Calculated properties

compound & symmetry & system & observed & functional & result \\
\hline
orthorhombic Cu2La2Ge3 & Cmcm & (112)-oriented surface & - & DFT (r2SCAN) & adsorption energy of whole NH3 in r2SCAN -0.88 eV \\
Li2WO4·H2O & Cc & - & - & DFT (r2SCAN) & formation energy -1.98 eV/atom \\
CsTiTaO5 & Pnma & - & - & DFT (r2SCAN) & volume 15.5 Å³/atom \\
triclinic ordered Ga1.5Al0.5O3 & P-1 & - & Ga1.5Al0.5O3 (alloy, monoclinic beta, C2/m): band gap = 5.15 eV (film, XPS energy loss onset) & evGW0 & calculated band gap 5.84 eV \\
trigonal Al4HfC4 & P-3m1 & - & - & DFT (r2SCAN) & formation energy -0.41 eV/atom \\
V2AsTe3I & P3m1 & - & - & r2SCAN+D4 & net magnetic moment 0.00 μB/atom \\
tetragonal La2ON & P4/mmm & (210)-oriented surface & - & DFT (r2SCAN) & surface energy 1.01 J/m2 \\
BaAg2GeS4 & I222 & - & - & an optimally tuned hybrid (PBE-based, with a spin-orbit correction) & calculated excess of the least direct gap over the band gap, by the optimally tuned hybrid 0.12 eV \\
tetragonal AlNi5P & P4/mmm & (112)-oriented surface, sites: 1 & - & RPA, on RPBE's structures & adsorption energy of C in the RPA 1.73 eV; adsorption energy of O in the RPA -0.50 eV; adsorption energy of C less that of O in the RPA 2.23 eV \\
orthorhombic In2Ge2S5 & Pna21 & - & - & DFT (r2SCAN) & volume 26.4 Å³/atom \\
orthorhombic Ta2MnCu3Cs6Se4S8 & Fddd & - & - & hybrid DFT (HSE06) & calculated least direct gap 1.23 eV; calculated band gap with spin-orbit coupling 1.13 eV \\
trigonal LiGe10MoTe8Se4 & P3m1 & - & - & r2SCAN+rVV10 & bulk modulus 40 GPa \\
LaAsS & P21/m & - & - & r2SCAN+rVV10 & shear modulus 47 GPa; Young's modulus 116 GPa \\
cubic Zn3Ni8Si13 & F-43m & - & - & DFT (r2SCAN) & bulk modulus 165 GPa \\
monoclinic Ti3Ga3La5O18 & C2/m & - & - & hybrid DFT (HSE06) & formation energy -3.09 eV/atom \\
cubic HgSc3C & Pm-3m & - & - & DFT (r2SCAN) & bulk modulus 107 GPa \\